DFT results

LaI2Cl (space group I4/m), (110) surface by r2SCAN -> ionisation energy 6.79 eV
Hf₂C (space group R-3m, #166), (0001) surface plane by r2SCAN -> surface energy 1.85 J/m^2
Y₁₂ScMg₄₅ (space group R3m, #160) by r2SCAN -> volume 24.9 Å3/atom
Na4Li3Ag2Mg3Te8 (space group P1), (100) surface by r2SCAN -> surface energy 0.32 J/m^2
ordered In₀.₂₅Ga₀.₅Al₀.₂₅Te (space group P3m1, #156) by the study of doping limits (r²SCAN+rVV10, against HSE06's band edges) -> p-type doping limit above the VBM -0.31 eV
Ni2Pd5O12 (space group P2/m) by r²SCANh -> magnetic moment per atom 0.00 Bohr magnetons per atom
CuMn₂GaO₆ (space group C2/c, #15), (001) surface plane, on: cation by r²SCAN+U -> E_ads(CO) on a metal or metalloid ion -2.08 eV
KFeP2O7 (space group P21/c) by r²SCAN+U -> maximum local moment m_max 4.06 Bohr magnetons, saturation magnetic polarisation Js 0.00 T, energy advantage of parallel spin alignment over the best alternative arrangement -13 meV per magnetic atom
Li₃VO₄ (space group Pmn2₁, #31), (010) surface plane by HSE06, with the vacuum from r²SCAN+rVV10 -> electron affinity χ of the lowest-energy surface calculated with HSE06 1.75 eV
Cu₂MoO₄ (space group P4/nbm, #125) by r²SCAN+U -> calculated band-gap energy 1.03 eV
Sr₃SiO₅ (space group P4/ncc, #130) by HSE06 -> formation energy per atom -3.04 eV atom⁻¹
ZnAlPSe (space group R3m, #160), Si_P by the study of a defect (r²SCAN, against HSE06's band edges, with one trapped carrier's self-interaction removed) -> ΔHf of the defect at EF = E_VBM + Eg/2 in its most favorable growth limit 0.95 eV
La₂CuNbO₆ (space group P2₁/c, #14) by HSE06 -> calculated minimum direct energy gap 2.74 eV, calculated Eg^SOC 2.72 eV
CdSb₂O₄ (space group P4₂/mbc, #135), (110) surface plane by r2SCAN -> surface energy 0.29 J/m^2
CaSiTeO6 (space group P6322) by r2SCAN -> calculated band-gap energy 4.24 eV
ordered In₀.₇₅Al₀.₂₅N (space group Pmn2₁, #31), (010) surface plane by the study of adsorption in HSE06+D4 (starting from r²SCAN's structures) -> HSE06+D4 adsorption energy of oxygen 2.13 eV, HSE06+D4 adsorption energy of sulfur -0.69 eV, E_ads(O) − E_ads(S) (HSE06+D4) 2.82 eV
Bi₂Ga₄O₉ (space group Pbam, #55) by r²SCANh -> formation energy per atom -1.85 eV atom⁻¹
ZnCl₂ (space group P-3m1, #164) by r2SCAN -> shear modulus 10 GPa, Young's modulus 25 GPa
NaCaP (space group P-62m, #189) by r2SCAN -> volume 22.6 Å3/atom
ordered Mg₀.₅Zn₀.₅SiO₃ (space group R3, #146) by r2SCAN -> magnetic moment per atom 0.00 Bohr magnetons per atom
RuTaO₄ (space group Cmmm, #65) by r2SCAN -> shear modulus 84 GPa, Young's modulus 226 GPa
ordered Ga₀.₈Al₀.₂N (space group P-4m2, #115), start: r²SCAN by GW (G0W0 from r²SCAN) -> calculated band-gap energy 3.64 eV; vs experiment: Ga0.8Al0.2N (alloy, P63mc): band gap 3.81 eV (film, photoluminescence peak)
CoNi₁₂Ga₂Sb (space group P4/mmm, #123) by r2SCAN -> formation energy per atom -0.16 eV atom⁻¹
ZnBeAlPN₄ (space group Pc, #7) by r2SCAN -> bulk modulus B0 213 GPa
Cd3I5 (space group P-3m1) by a fit to the RPA's screening (on r²SCAN's bands) -> range-separation parameter of the model dielectric function 1.17 Å⁻¹
LaTaC2 (space group Pnma) by r2SCAN -> volume 15.7 Å3/atom
ordered In₀.₆Al₀.₄P (space group Imm2, #44) by HSE06 -> magnetic moment per atom 0.00 Bohr magnetons per atom
Zn₁₃Sb₂O₁₆F₄ (space group I-4, #82), ion: Mn2+ by r²SCAN+U, scaled to measurement -> Eem(Mn²⁺) from r²SCAN+U 2.36 eV
LiMgRhSi (space group F-43m) by r2SCAN -> density 4.96 g cm⁻³, E_hull (compound itself excluded from the hull) 91 meV atom⁻¹, cohesive energy 3.88 eV atom⁻¹, density of states at the Fermi level 0.40 per eV per atom
LuMn₂₆Co₂₇ (space group Pm-3m, #221) by r2SCAN -> shear modulus 99 GPa, Young's modulus 251 GPa
HfZr3Ti5 (space group P-6m2) by r2SCAN -> calculated band-gap energy 0.00 eV
TaNb₂Ni₉ (space group I4/mmm, #139), slab: large by r2SCAN (remark: +0.04 eV and +0.56 eV on other faces) -> E_ads(H) − E_ads(N) (r2SCAN) 0.85 eV